compound; symmetry; case; method; remark; result; measured
Zn7S5Se2; R3m; -; DFT-PBEsol; -; direction-averaged hole mass mh (harmonic mean) 0.385 m₀; -
WCrSi4; Cmmm; +1.6% biaxial strain in the (001) plane, other dimensions held; DFT (LDA); doubtful; E_strain 11.26 meV per atom; -
Pt2ThSi2; P4/nmm; -3% biaxial strain parallel to (001); optB86b-vdW; -; mean atomic volume 18 Å³ per atom; -
ordered Hf0.25Zr0.75O2; R-3m; -; MACE-MPA-0 (machine-learned potential); -; stiffness matrix element C44 158.9 GPa; -
face-centered cubic aluminum; -; (001) plane strained biaxially by +2%, remaining dimensions unchanged; PBEsol+D3(BJ); doubtful; E_strain 8.871 meV per atom; -
AlGaCu2O4; P2/m; -; DFT-r2SCAN; doubtful; direction-averaged hole mass mh (harmonic mean) 1.138 m₀; -
BiSbTe3; -; sheet; DFT-PBEsol; -; calculated minimum vertical band gap 1.005 eV; -
HgLi3; Pm-3m; cell parameters taken from Ag3Hg; MACE-MPA-0 (machine-learned potential); -; B0 19 GPa; -
platinum silicide; P2_13; cell parameters taken from NiSi; DFT-PBEsol; doubtful; electronic density of states near the Fermi level (within about 0.2 eV) 0.211 states/eV per atom; -
silicon carbide; P3m1; -; DFT-PBEsol; -; mean atomic volume 10 Å³ per atom; SiC (R3m): volume = 10.35 Å³/atom (diffraction)
Al2Ta3Ti3C4; P-3m1; -; WC; -; electronic density of states near the Fermi level (within about 0.4 eV) 0.290 states/eV per atom; -
Sn2S2SeTe; P3m1; -2% biaxial strain in the (0001) plane; PBE+D3; -; "electronic density of states near the Fermi level (within about 0.2 eV) 0.258 states/eV per atom; E_strain 7.367 meV per atom; average in-plane normal stress (+ tensile, − compressive) -2.187 GPa"; -
NiPtSi2; P2_1; +2% biaxial strain parallel to (001); DFT-PBEsol; -; "electronic density of states near the Fermi level (within about 0.4 eV) 0.296 states/eV per atom; average in-plane normal stress (+ tensile, − compressive) 3.661 GPa"; -
ZnCdCaSe3; P3m1; -; DFT-PBEsol; -; effective mass of electrons 0.11 m₀; -
Ga4NP3; P-4m2; +2.25% shear, axes [100] and [001]; DFT-PBE; -; "direction-averaged hole mass mh (harmonic mean) 0.170 m₀; E_strain 2.018 meV per atom; stress in shear 1.570 GPa"; -
MgSbF5; P21/c; +0.8% biaxial strain in the (010) plane; HSE06@PBE; -; calculated minimum vertical band gap 5.596 eV; -